Calculated properties

Q: What does DFT-PBEsol give for tetragonal AgCuPS4 (I-4) (+0.75% biaxial strain in the (001) plane)?
A: The atomic volume is 20.9 A^3/atom.

Task: estimate the DFT-PBEsol result for orthorhombic Al2C6HfTa6 (Immm).
Answer: atomic volume 12.7 A^3/atom

Task: estimate the mBEEF result for monoclinic Ta2Ti5 (C2/m).
Answer: atomic volume 17.0 A^3/atom

Task: estimate the DFT-PBEsol result for monoclinic IrPd3Te6 (Cm).
Answer: atomic volume 23.1 A^3/atom

Task: estimate the DFT-HSE06 result for orthorhombic AlGaMg6Pd2 (Pmm2) (-1% uniaxial strain along [010]).
Answer: atomic volume 19.1 A^3/atom

Task: estimate the N12 result for rhombohedral AlAu2GaO4 (R-3m).
Answer: atomic volume 11.4 A^3/atom

Q: What does DFT-PBEsol give for cubic CdGeMg (F-43m) (+2.25% uniaxial strain along [111])?
A: The atomic volume is 22.0 A^3/atom.

Q: What does DFT-HSE06 give for orthorhombic AgScSe2 (P2_12_12_1)?
A: The atomic volume is 22.4 A^3/atom.

Task: estimate the DFT-r2SCAN result for Nb2MoWO10 (P-4m2).
Answer: atomic volume 14.1 A^3/atom

Q: What does PET-OMAD-S (machine-learned potential) give for hexagonal Ge2NiY6 (P-62m)?
A: The atomic volume is 24.1 A^3/atom.

Q: What does DFT-r2SCAN give for tetragonal Co2Lu3Zn (P4/mmm)?
A: The atomic volume is 18.7 A^3/atom.

In experiments on Ag3PS4 (Pmn21), the volume is 21.32 Å³/atom (diffraction).
Task: estimate the SCAN+rVV10 result for tetragonal silver thiophosphate (I-42m).
Answer: atomic volume 21.1 A^3/atom

Task: estimate the BEEF-vdW result for cubic CoPd2Sn (F-43m).
Answer: atomic volume 15.9 A^3/atom

Q: What does DFT (LDA) give for monoclinic F6NS2Sb (C2/m) (at 1 GPa)?
A: The atomic volume is 13.9 A^3/atom.

Q: What does DFT-PBEsol give for monoclinic Ag2S2SiTe2Zn (Pm)?
A: The atomic volume is 24.1 A^3/atom.

Task: estimate the SG4 result for A15 Mo3Al (Pm-3n) (-2% uniaxial strain along [111]).
Answer: atomic volume 14.8 A^3/atom